First-principles data

| crystal | space group | system | functional | remark | result | experiment |
|---|---|---|---|---|---|---|
| CuLi4Br5 | R3m | +2% uniaxial strain parallel to [11-20] | r2SCAN | - | hole mass (harmonic mean over directions) 1.361 m_e; energy relative to the unstrained cell 0.649 meV/atom; uniaxial stress, positive in tension 0.458 GPa | - |
| Al6BP7 | R3m | - | PET-OMat-S (machine-learned potential) | - | shear modulus (Hill average) 47.87 GPa; Young's modulus (Hill average) 121.3 GPa; elastic constant C11 151.0 GPa; elastic constant C12 54.93 GPa; elastic constant C13 46.46 GPa; elastic constant C33 187.5 GPa | - |
| Sr2LuNbO6 | C2/m | - | WC | - | mean electron effective mass 0.75 electron masses | - |
| Pb3Ti2O5F4 | I4/mmm | at 16 GPa | r2SCAN | - | mean electron effective mass 0.64 electron masses | - |
| InNi3 | I4/mmm | - | PBEsol | - | elastic Debye temperature 355.2 K | InNi3 (P63/mmc): Debye temperature = 297 K (single crystal, calorimetric, low-temperature specific heat) |
| laitakarite (Bi4Se3) | - | +2.4% uniaxial strain parallel to [0001] | GFN1-xTB (tight binding) | - | energy relative to the unstrained cell 1.756 meV/atom; uniaxial stress, positive in tension 0.862 GPa | - |
| InGdS2 | R-3m | - | PBEsol+U+SOC | - | net magnetic moment 1.74 μB per atom | - |
| PbZrSr2O6 | R3 | - | HSE06 | - | calculated smallest direct gap 4.059 eV; hole mass (harmonic mean over directions) 1.157 m_e | - |
| TaCuLi2S4 | Pc | - | LC-ωPBE | - | calculated smallest direct gap 7.757 eV | - |
| tantalum disulphide (TaS2) | R-3m | +2% uniaxial strain parallel to [0001] | LDA | - | density of states within about 0.2 eV of the Fermi level 0.536 states/eV per atom | - |
| YSeO3F | P-1 | - | PBEsol | - | calculated band gap 4.05 eV | - |
| SrMgCr2O8 | I-4m2 | - | SCAN+rVV10 | - | hole mass (harmonic mean over directions) 4.610 m_e | - |
| MgS2 | Pa-3 | - | rSCAN | - | mean electron effective mass 0.77 electron masses | - |
| Ca3AsClBr2 | P4/mmm | - | revPBE0 | - | calculated band gap 3.35 eV | - |
| CuPt2Co | P4/mmm | - | SevenNet-0 (machine-learned potential) | - | formation energy -0.11 eV per atom | - |
| Mg2GeO4 | Fd-3m | at 7.5 GPa | MACE-MPA-0+D3(BJ) (machine-learned potential) | - | volume 9.8 Å³ per atom | Mg2GeO4 (Fd-3m) at ambient pressure: volume = 10.01 Å³/atom (diffraction) |
| CCl3F3Ge | C2/m | on the lattice of CCl3F3Si | r²SCAN+rVV10+SOC | doubtful | hole mass (harmonic mean over directions) 3.191 m_e | - |
| Mo2VRuN2 | Amm2 | - | PBEsol | - | lowest optical phonon at the zone centre (negative if imaginary) -96.95 cm⁻¹ | - |
| WSn2Se4Te2 | P3m1 | - | rev-vdW-DF2 | - | density of states within about 0.2 eV of the Fermi level 0.409 states/eV per atom | - |
| Al3In4Sb7 | R3m | ordered R3m structure with 14% unlike-atom pairs | r2SCAN | - | energy relative to the R3m order with 29% unlike pairs 0.733 meV/atom | - |
| PdNiSn | P-62m | - | PBEsol | - | volume 15.2 Å³ per atom | - |
| Au3CuNi2Pt6Ir4 | P1 | - | BEEF-vdW | - | calculated band gap 0.00 eV | - |
| AlRh3Ce2 | R-3m | - | r2SCAN | doubtful: a missing or small moment may come from starting with too little spin, or none | bulk modulus 139 GPa | - |
| Pd3Mg | P63/mmc | - | PBEsol | - | elastic constant C33 240.2 GPa; elastic constant C44 35.65 GPa; Poisson's ratio (Hill average) 0.387; longitudinal speed of sound in a polycrystal 4.557 km/s; transverse speed of sound in a polycrystal 1.960 km/s; elastic Debye temperature 267.6 K | - |